Computed values

When hexagonal InVTiC (P6_3mc, no. 186) is calculated with DFT (r2SCAN), the volume is 14.1 Å³/atom.
When HfGeS (P4/nmm) is calculated with DFT (PBEsol), the phonon-limited resistivity at 300 K is 17.8 μΩ cm.
When monoclinic Nb2MoTaTi2C6 (C2, no. 5) is calculated with PET-OMat-S (machine-learned potential), the elastic Debye temperature is 700.6 K.
We ran DFT (r2SCAN) on Ag3PS4 (Pmn21) (+0.5% biaxial strain in the (100) plane) and found that its lowest optical phonon at the zone centre (negative if imaginary) is 24.37 cm⁻¹, its mean electronic relative permittivity is 6.418 and its long-wavelength refractive index (mean over directions) is 2.534.
We ran hybrid DFT (HSE06) on tetragonal ordered InP0.5As0.25Sb0.25 (I-4, no. 82) and found that its calculated band gap is 0.69 eV.
When monoclinic HgLi2SiSSe3 (Cm, no. 8) is calculated with hybrid DFT (HSE06), the density is 4.597 g/cm³, the mean distance to the nearest neighbour is 2.321 Å, the lattice constant a is 8.001 Å, the lattice constant b is 8.087 Å, the lattice constant c is 6.941 Å and the β of the conventional cell is 124.6 °.
When CaYRh2 (Fm-3m) (on the lattice of CaYPt2) is calculated with HSE12s+SOC, the density of states within about 0.2 eV of the Fermi level is 0.310 states/eV per atom and the mean Fermi velocity is 8.644 10⁵ m/s.
When rhombohedral Zn3Al (R-3m, no. 166) (-1.5% equibiaxial strain in (0001)) is calculated with DFT (r2SCAN), the lowest optical phonon at the zone centre (negative if imaginary) is 112.2 cm⁻¹.
We ran DFT (PBEsol) on tetragonal Li2KSbSe4 (I-42m, no. 121) and found that its volume is 26.6 Å³/atom.
When GaP0.25As0.75 (alloy, F-43m) is measured, the band gap is 1.72 eV (film, photoluminescence). We ran HSEsol on orthorhombic ordered GaP0.25As0.75 (Amm2, no. 38) and found that its calculated smallest direct gap is 1.568 eV.
We ran r2SCAN+D4 on rhombohedral Cs3AsS3 (R3m, no. 160) and found that its static permittivity is 8.5.
We ran WC on orthorhombic ordered In0.5Al0.5P0.75As0.25 (Fmm2, no. 42) and found that its calculated band gap is 1.27 eV.
We ran DFT (PBEsol) on tetragonal Ga2CaSiN4 (I-42m, no. 121) (under 6 GPa) and found that its volume is 11.1 Å³/atom.
When rhombohedral Ca2OS (R-3m, no. 166) is calculated with DFT-LDA, the lowest optical phonon at the zone centre (negative if imaginary) is 175.3 cm⁻¹.
When tetragonal CuBaP (I4_1md, no. 109) is calculated with PET-OMat-S (machine-learned potential), the energy of formation is -0.70 eV/atom.
We ran DFT (PBEsol) on orthorhombic MgGeF4 (Amm2, no. 38) and found that its mean electron mass is 0.49 m_e.
We ran AM05 on tetragonal NbSiP (P4/nmm, no. 129) (strained +3% in shear between [001] and [110]) and found that its density of states within about 0.2 eV of the Fermi level is 0.189 states/eV per atom, its energy relative to the unstrained cell is 1.412 meV/atom and its shear stress is 1.641 GPa.
We ran DFT (r2SCAN) on monoclinic ordered SrLaAgSe0.5S2.5 (Cm, no. 8) and found that its mean electron mass is 0.49 m_e.
When orthorhombic ordered In0.6Al0.4P0.8As0.2 (Imm2, no. 44) is calculated with AM05 (remark: doubtful: it includes the strain energy of another functional's geometry), the energy of formation is -0.31 eV/atom.
When tetragonal AuIrHf4 (P4/mmm, no. 123) is calculated with DFT (r2SCAN), the volume is 19.4 Å³/atom.
We ran DFT (r2SCAN) on hexagonal ordered Ba0.5Ca0.5O (P6_3/mmc, no. 194) and found that its hole mass (harmonic mean over directions) is 0.886 m_e.
We ran r2SCAN+D3(BJ) on monoclinic yttrium niobate (P2/c, no. 13) and found that its energy of formation is -3.49 eV/atom.
When SrAlGaB2O7 (R3) (+3% biaxial strain in the (0001) plane, other dimensions held) is calculated with DFT (r2SCAN) (remark: without LO-TO splitting), the top optical phonon is 1230 cm-1.
We ran DFT (PBEsol) on Ca2La2Ir (P4/mmm) (remark: doubtful) and found that its resistivity times mean free path, ρλ (along c) is 27.76 10⁻¹⁶ Ω m².
We ran DFT (r2SCAN) on cubic AlAg7 (Fm-3m, no. 225) and found that its phonon-limited resistivity at 300 K is 5.0 μΩ cm.
When orthorhombic ordered In0.5Ga0.5As0.5Sb0.5 (I2_12_12_1, no. 24) is calculated with DFT (r2SCAN), the volume is 28.6 Å³/atom.
We ran DFT (r2SCAN) on tetragonal Al2NiCo (P4/mmm, no. 123) and found that its lowest optical phonon at the zone centre (negative if imaginary) is 192.0 cm⁻¹.
We ran PBEsol+DMFT on rhombohedral Ti2CAs (R-3m, no. 166) and found that its largest lasting moment of a d shell in the paramagnet is 0.114 μB, its largest instantaneous moment of a d shell is 1.550 μB and its mass enhancement of the quasiparticles is 1.112.
When tetragonal In5YMg2O2 (I4/mmm, no. 139) is calculated with DFT (PBEsol) (remark: doubtful: the cell and its end members may not have kept one structure), the energy of mixing from MgY3O and MgIn3O in the Pm-3m structure is -136.3 meV/atom.
We ran hybrid DFT (HSE06) on trigonal InLi2LaO4 (P-3m1, no. 164) and found that its calculated smallest direct gap is 3.392 eV.
We ran DFT-LDA on cubic InAg2Ca (Fm-3m, no. 225) (under 4.5 GPa) and found that its density of states within about 0.2 eV of the Fermi level is 0.430 states/eV per atom and its mean Fermi velocity is 8.117 10⁵ m/s.
We ran hybrid DFT (HSE06) on cubic CuPdMgSi (F-43m, no. 216) and found that its calculated band gap is 0.00 eV.